First-principles data

crystal	space group	system	functional	remark	result	measured
Pt2Ni2GeSi3	No. 6	(010)-plane biaxial strain: -1.6%	PBE	-	DOS within ~0.2 eV of E_F 0.261 states/eV per atom	-
Sm6Co6As17	No. 217	-	PBE	4f levels left out	calculated gap between occupied and unoccupied bands at the sampled k-points (may overestimate the band gap, reported as 0 below 0.1 eV) 0.00 eV	-
LiBiO2	No. 194	-	r2SCAN	-	conduction-band effective mass 0.42 m0	-
HfSSe	No. 187	pressure: 1 GPa	optB88-vdW	doubtful	DOS within ~0.2 eV of E_F 0.167 states/eV per atom	-
Li2CdSnS4	No. 31	(010)-plane biaxial strain: +1.5%	r2SCAN	-	orientationally averaged effective hole mass (harmonic average) 0.715 m0; strain energy 2.088 meV per atom; direction-averaged in-plane stress σ_ip (positive for tension) 1.063 GPa	-
K2NiF4-type Pr2NiO4	-	-	PBEsol	-	DOS within ~0.2 eV of E_F 1.984 states/eV per atom; near-E_F spin polarization 94.58 %; largest on-site spin moment 1.616 μB	-
NaLiSe2	No. 156	25% unlike-species pairs, P3m1 ordering	HSE06@PBE	-	calculated bandgap energy 1.2 eV	-
BaSrHfTiO6	No. 47	-1.5% uniaxial strain parallel to [001]	PBE	-	cell volume per atom 14 Å^3/atom	-
In5P3As2	R3m	at 6 GPa	AM05	-	cell volume per atom 25 Å^3/atom	-
IrAl	No. 166	-	PBE	doubtful: it includes the strain energy of another functional's geometry	enthalpy of formation -0.6 eV atom⁻¹	IrAl (Pm-3m): formation enthalpy -185 kJ/mol, or -0.961 eV per atom (give or take 0.018, by direct synthesis calorimetry)
Hf2ZrNbO8	No. 25	-	rSCAN	doubtful: it includes the strain energy of another functional's geometry	enthalpy of formation -3.5 eV atom⁻¹	-
rammelsbergite (NiAs2)	Pnnm	+1.6% biaxial strain in the (001) plane, other dimensions held	LDA+SOC	-	DOS within ~0.2 eV of E_F 0.420 states/eV per atom	-
PbSi3C2Ge2	P3m1	on the lattice of SnSi3C2Ge2	rev-vdW-DF2	-	DOS within ~0.4 eV of E_F 0.249 states/eV per atom	-
BaPb3	No. 166	(0001)-plane biaxial strain: -0.75%	PBEsol	-	DOS within ~0.4 eV of E_F 0.500 states/eV per atom; direction-averaged in-plane stress σ_ip (positive for tension) -0.514 GPa	-
GaAlBN3	P3m1	-	PET-OMat-S (machine-learned potential)	without LO-TO splitting	highest optical phonon frequency at Γ 1142 1/cm	-
beta-magnesium silicide	-	-	HSE06@PBE	-	calculated bandgap energy 0.6 eV	band gap 0.77 eV (antifluorite, 0 K)
Ge2Si	No. 156	-	HSE06	-	calculated min. direct gap 1.457 eV	-
zinc-blende ZnS	-	pressure: 6 GPa	PBE	-	cell volume per atom 19 Å^3/atom	ZnS (F-43m) at ambient pressure: volume 19.84 Å³/atom (diffraction)
HfGeZrTiO8	No. 82	(001)-plane biaxial strain: +2.4%	r2SCAN	-	unit cell dimension a 5.026 Å; unit-cell parameter c 10.29 Å; theoretical density 6.621 g/cc; ⟨d_NN⟩ 1.890 Å; shortest Ti nearest-neighbour distance 1.874 Å; maximum first-shell Ti–neighbour separation r_max 1.874 Å	-
HfGeSi	Fdd2	-	PET-MAD-S 1.6 (machine-learned potential)	without LO-TO splitting	highest optical phonon frequency at Γ 315 1/cm	-
silver cobalt oxide	No. 166	under +3% shear between [0001] and [11-20]	PET-OMat-S+D3(BJ) (machine-learned potential)	-	strain energy 0.520 meV per atom; shear stress component 0.623 GPa	-
HfMnSi	No. 62	-	PBEsol	-	cell volume per atom 15 Å^3/atom	-
gold(I) chloride	-	two-dimensional (2D) nanosheet, biaxial in-plane strain ε = +1%	PBE	-	E_vac − E_VBM 5.8 eV	-
BaCu2Se2	I4/mmm	-	PET-OMAD-S (machine-learned potential)	-	cell volume per atom 21 Å^3/atom	volume 21.52 Å³/atom (diffraction)